First-principles data

We ran MACE-MPA-0 (machine-learned potential) on Cs$_{2}$SrMnI$_{4}$Br$_{2}$ [I4/mmm] and found that its volume per atom is 43.7 Å³ per atom. In experiments on Na2HgO2 (I4/mmm), the volume is 15.58 Å³/atom (diffraction). When Na$_{2}$HgO$_{2}$ [I4/mmm] is calculated with PBEsol+D3, the volume per atom is 14.7 Å³ per atom. We ran DFT-PBEsol on Hf$_{3}$NbN$_{4}$ [Pmm2] and found that its volume per atom is 11.4 Å³ per atom. We ran DFT (r2SCAN) on NbRuNiCu [Pmmm] and found that its volume per atom is 13.2 Å³ per atom. Experimentally, NiMn (Pm-3m) has a volume of 13.23 Å³/atom (diffraction). When B2 NiMn [Pm-3m] is calculated with r2SCAN-L, the volume per atom is 12.4 Å³ per atom. In the lab, AgInSe2 (I-42d) shows a volume of 27.27 Å³/atom (diffraction). When chalcopyrite AgInSe$_{2}$ [I-42d] is calculated with AM05, the volume per atom is 27.6 Å³ per atom. We ran PET-OMat-S (machine-learned potential) on BaIn$_{2}$Ga$_{2}$ [I4/mmm] (under 4 GPa) and found that its volume per atom is 24.8 Å³ per atom. We ran hybrid DFT (HSE06) on In$_{4}$AlN$_{5}$ [R3m] (uniaxially strained by -1.5% along [1-100]) and found that its volume per atom is 14.3 Å³ per atom. Experimentally, Al (Fm-3m) has a volume of 16.60 Å³/atom (diffraction). We ran DFT-PBEsol on Al [Cmcm] and found that its volume per atom is 17.3 Å³ per atom. When Rb$_{2}$Sn$_{2}$PSb [P3m1] is calculated with MS2, the volume per atom is 35.0 Å³ per atom. When Bi2Sb2SSeTe4 [Cm] (-2% uniaxial strain along [001]) is calculated with rVV10, the volume per atom is 32.2 Å³ per atom. We ran hybrid DFT (HSE06) on Cr$_{4}$IrRh$_{3}$ [I4/mmm] and found that its volume per atom is 12.5 Å³ per atom. When Zr$_{2}$Pt$_{2}$GaSb [I-42d] (under 4 GPa) is calculated with DFT (r2SCAN), the volume per atom is 20.2 Å³ per atom. When GaBr2I [C2/m] (at 1 GPa) is calculated with HSE06+D3, the volume per atom is 35.5 Å³ per atom. We ran DFT-PBEsol on GaB$_{5}$P$_{6}$ [P31m] and found that its volume per atom is 12.7 Å³ per atom. When Ag$_{5}$Pd [R32] is calculated with hybrid DFT (HSE06), the volume per atom is 17.2 Å³ per atom. We ran hybrid DFT (HSE06) on AlB2-type BaGa$_{2}$ and found that its volume per atom is 29.3 Å³ per atom. When Ta$_{3}$Nb$_{3}$Ru$_{2}$ [I4mm] is calculated with HISS, the volume per atom is 16.7 Å³ per atom. We ran DFT (r2SCAN) on PdB [P4/nmm] and found that its volume per atom is 11.1 Å³ per atom. When LiGa$_{2}$Ge [P4/mmm] is calculated with MS-B86bl, the volume per atom is 16.6 Å³ per atom. We ran hybrid DFT (HSE06) on In$_{2}$GaAsSb$_{2}$ [P-4m2] (under 8 GPa) and found that its volume per atom is 27.3 Å³ per atom. We ran DFT-PBEsol on Cs$_{2}$SrMnI$_{5}$Br [I4mm] and found that its volume per atom is 41.8 Å³ per atom. We ran DFT (r2SCAN) on AuCuHgGeS$_{4}$ [I-4] and found that its volume per atom is 21.2 Å³ per atom. When Cd$_{2}$Fe$_{3}$Si [R-3m] (+2.4% (0001) biaxial strain) is calculated with vdW-DF-cx, the volume per atom is 14.3 Å³ per atom. When LiAgS [F-43m] is calculated with hybrid DFT (HSE06), the volume per atom is 17.9 Å³ per atom. We ran SevenNet-l3i5 (machine-learned potential) on CdZn$_{4}$S$_{2}$Te$_{3}$ [R3m] and found that its volume per atom is 27.0 Å³ per atom. We ran r2SCAN+rVV10 on SrPbCu$_{4}$O$_{4}$ [I-4m2] and found that its volume per atom is 14.5 Å³ per atom. When La2CoRh2Ni [C2/m] is calculated with hybrid DFT (HSE06), the volume per atom is 17.1 Å³ per atom. We ran HISS on VGeP [P4/nmm] and found that its volume per atom is 13.6 Å³ per atom. We ran hybrid DFT (HSE06) on Ca$_{2}$RuRhN$_{2}$ [Pmmm] and found that its volume per atom is 15.8 Å³ per atom. When KLuRuH$_{6}$ [F-43m] is calculated with PET-OMAD-S (machine-learned potential), the volume per atom is 10.1 Å³ per atom. We ran DFT (r2SCAN) on BaSrIn$_{4}$S$_{4}$Se$_{4}$ [C222] (under 4 GPa) and found that its volume per atom is 26.4 Å³ per atom.